DFT results

According to HSE06+D3(BJ), C₃₂H₂₂CuN₈O₄S₄ in P1 (under 2 GPa) (remark: doubtful: the cell isn't fully relaxed) has a magnetic moment per atom of 0.01 Bohr magnetons per atom.
At the DFT (PBEsol) level, intermetallic Ta₂NbIr₃Al₃ in Amm2 shows an enthalpy of formation of -0.64 eV atom⁻¹.
At the HSE06 hybrid DFT level, gold tin antimonide (AuSnSb) in F4̄3m (remark: doubtful) shows a N(E) within ~0.2 eV of E_F of 0.238 states/eV per atom.
At the PET-OMat-S (machine-learned potential) level, intermetallic Ag₅In₂ in P1̄ shows a mean atomic volume of 19.4 Å^3/atom.
According to r2SCAN meta-GGA, Zn2CdHg2Se2Te3 in P1 (Cm order with 46% unlike pairs) (remark: doubtful: it includes the strain energy of another functional's geometry) has a relative energy vs. the Cm ordering with 54% heteroatomic pairs of 0.710 meV per atom.
According to DFT (PBEsol), ZrMgLiNaSe₄ in P2/m has an electron band mass of 0.38 m_e.
According to DFT (PBEsol), Nb₆C₃N in R3 has a N(E) within ~0.2 eV of E_F of 0.534 states/eV per atom.
At the BEEF-vdW level, intermetallic LaCu₂Ga in P6₃/mmc shows a mean atomic volume of 20.1 Å^3/atom.
According to GW (G₀W₀@PBEsol), O3-type sodium cobalt oxide ([11̄00] axis strained uniaxially by +1%) has a calculated E_g of 1.65 eV.
At the MACE-MPA-0 (machine-learned potential) level, magnesium tin sulfide (Mg₂SnS₄) in Cmc2₁ shows a mean atomic volume of 20.8 Å^3/atom.
At the r2SCAN+rVV10 level, CdZn4SeTe4 in Imm2 shows a directionally averaged hole effective mass (harmonic mean) of 0.252 m_e.
According to HSE06 hybrid DFT, ordered Mg₀.₅Cd₀.₅Se in Cm has a mean atomic volume of 27.6 Å^3/atom.
According to r2SCAN+rVV10, cadmium aluminum telluride (CdAl₂Te₄) in P4̄2m (remark: doubtful: it includes the strain energy of another functional's geometry) has an enthalpy of formation of -0.53 eV atom⁻¹.
According to DFT-LDA, C₃H₅N₅ in P2₁/c (remark: doubtful: it relaxed to a cell whose proportions differ from the given one's by over 8%) has a calculated E_g of 3.23 eV.
According to SCAN, Ca6AlSnO2 in Fm-3m has a N(E) within ~0.2 eV of E_F of 0.572 states/eV per atom.
At the r2SCAN+rVV10 level, Si₃Ta₂C₂N₃ in R3m (under 16 GPa) shows a calculated E_g of 0.00 eV.
According to PET-OMat-S (machine-learned potential), MoIr3Si5 in P3m1 has a wavenumber of the lowest-lying optical phonon at the Brillouin zone centre (negative if imaginary) of 61.28 cm-1.
According to OFR2, cobalt iron silicide (CoFe₂Si) in Fm3̄m has a N(E) within ~0.2 eV of E_F of 1.151 states/eV per atom, an average band velocity magnitude at E_F of 2.362 10⁵ m/s, an electron spin polarization in an energy window around E_F of -47.66 % and a largest atomic spin magnetic moment of 1.807 μ_B.
When unstrained FeNi (alloy, Fm-3m) is measured, the ordered moment is 2.6 μB (for Fe, neutron diffuse scattering). According to r2SCAN meta-GGA, L10 FeNi in P4/mmm (strained +1.12% in shear between [001] and [100]) has a N(E) within ~0.2 eV of E_F of 0.551 states/eV per atom, an average band velocity magnitude at E_F of 5.722 10⁵ m/s, an electron spin polarization in an energy window around E_F of -55.71 % and a largest atomic spin magnetic moment of 3.033 μ_B.
At the r2SCAN+SOC level, intermetallic Ti₂RhCu₃Al₂ in P3m1 shows a calculated E_g of 0.00 eV.
At the HSE06 hybrid DFT level, SnHgCuAgSe₄ in Ama2 shows a calculated E_g of 0.00 eV.
According to r2SCAN+D3(BJ), CdAs2S4 in R-3m has an electron band mass of 0.24 m_e.
At the DFT (PBEsol) level, tantalum tungsten chromium nitride (Ta₂W₃CrN₆) in C2/m shows a N(E) within ~0.4 eV of E_F of 0.417 states/eV per atom.
At the GAM level, PbAs₂S₄ in R3̄m (remark: doubtful: it includes the strain energy of another functional's geometry) shows an enthalpy of formation of 0.07 eV atom⁻¹.